formula	symmetry	case	method	remark	result	lab value
tetragonal LiIn2AsS2	I-4m2	-	PBEsol	-	lowest q = 0 optical phonon frequency ν_opt (minus sign if imaginary) 51.15 cm-1	-
triclinic C6H10Cl4N4Ni	P-1	-	rVV10	-	lowest q = 0 optical phonon frequency ν_opt (minus sign if imaginary) 39.70 cm-1	-
monoclinic Cd6SSeTe4	Cm	-	MACE-MPA-0 (machine-learned potential)	-	lowest q = 0 optical phonon frequency ν_opt (minus sign if imaginary) 21.64 cm-1	-
tetragonal NiCo2Al3 intermetallic	I4/mmm	-	PBEsol	-	lowest q = 0 optical phonon frequency ν_opt (minus sign if imaginary) 159.8 cm-1	-
TaCo2Al5	I4/mmm	-	EAM (force field)	doubtful: it relaxed to a cell whose proportions differ from the given one's by over 8%	lowest q = 0 optical phonon frequency ν_opt (minus sign if imaginary) 92.45 cm-1	-
MgGeO3	P21/m	-	MACE-MPA-0+D3(BJ) (machine-learned potential)	-	lowest q = 0 optical phonon frequency ν_opt (minus sign if imaginary) 85.26 cm-1	-
InGaAl4Bi2Sb4	Cm	-	PET-OMAD-S (machine-learned potential)	-	lowest q = 0 optical phonon frequency ν_opt (minus sign if imaginary) 29.88 cm-1	-
trigonal CuNiAl intermetallic	P3m1	-	PBEsol	-	lowest q = 0 optical phonon frequency ν_opt (minus sign if imaginary) 72.34 cm-1	-
trigonal Nb4MoSi3C8	P3m1	-	PET-OMat-S (machine-learned potential)	-	lowest q = 0 optical phonon frequency ν_opt (minus sign if imaginary) 30.70 cm-1	-
orthorhombic Ca2MgAu2 intermetallic	Immm	-	HSE06	-	lowest q = 0 optical phonon frequency ν_opt (minus sign if imaginary) 55.10 cm-1	-
rhombohedral Ag2HfTeO6	R3	-	SevenNet-l3i5 (machine-learned potential)	-	lowest q = 0 optical phonon frequency ν_opt (minus sign if imaginary) 59.72 cm-1	-
trigonal aluminum gallium nitride AlGaN2	P3m1	uniaxial strain ∥ [0001]: -2.4%	PBEsol	-	lowest q = 0 optical phonon frequency ν_opt (minus sign if imaginary) 184.3 cm-1; relative permittivity εr (electronic contribution, averaged over directions) 5.081; directionally averaged long-wavelength refractive index 2.254; optical anisotropy Δn (ne − no) 0.021	Al0.5Ga0.5N (alloy, P63mc): electronic permittivity = 4.4 (film, in the basal plane, infrared ellipsometry)
tetragonal BaMgSbH	P4/nmm	-	PBEsol	-	lowest q = 0 optical phonon frequency ν_opt (minus sign if imaginary) 65.72 cm-1	-
orthorhombic C4H6N2Te2Ge	Pmmn	at a pressure of 4 GPa	r²SCAN+D3(BJ)	-	lowest q = 0 optical phonon frequency ν_opt (minus sign if imaginary) 33.20 cm-1	-
trigonal cadmium tin chloride CdSnCl6	P312	-	PBEsol	-	lowest q = 0 optical phonon frequency ν_opt (minus sign if imaginary) 45.85 cm-1; relative permittivity εr (electronic contribution, averaged over directions) 4.254; directionally averaged long-wavelength refractive index 2.062	-
tetragonal Ti5Zn2Al intermetallic	I4/mmm	-	PBEsol	-	lowest q = 0 optical phonon frequency ν_opt (minus sign if imaginary) 148.8 cm-1	-
rhombohedral titanium silicide Ti7Si4	R-3m	-	MACE-MPA-0 (machine-learned potential)	-	lowest q = 0 optical phonon frequency ν_opt (minus sign if imaginary) -74.53 cm-1	-
cubic Pd7Al intermetallic	Fm-3m	-	PET-MAD-S 1.6 (machine-learned potential)	-	lowest q = 0 optical phonon frequency ν_opt (minus sign if imaginary) 30.08 cm-1	-
monoclinic Mg6S2Se3Te	Pm	-	PET-MAD-S 1.6 (machine-learned potential)	-	lowest q = 0 optical phonon frequency ν_opt (minus sign if imaginary) 46.84 cm-1	-
HfRuBr6	P-31m	-	LDA	-	lowest q = 0 optical phonon frequency ν_opt (minus sign if imaginary) -35.01 cm-1	-
rhombohedral Ta2V3Rh intermetallic	R-3m	-	HSE06	-	lowest q = 0 optical phonon frequency ν_opt (minus sign if imaginary) 130.2 cm-1	-
tetragonal CaNb2In4 intermetallic	I4/mmm	-	HISS	-	lowest q = 0 optical phonon frequency ν_opt (minus sign if imaginary) 81.31 cm-1	-
Cd2Be4Se3Te3	P3m1	-	PBEsol	-	lowest q = 0 optical phonon frequency ν_opt (minus sign if imaginary) 24.70 cm-1	-
cubic barium iron lead oxide Ba2FePbO6	Fm-3m	-	PBEsol	not the ground state	lowest q = 0 optical phonon frequency ν_opt (minus sign if imaginary) 43.94 cm-1	-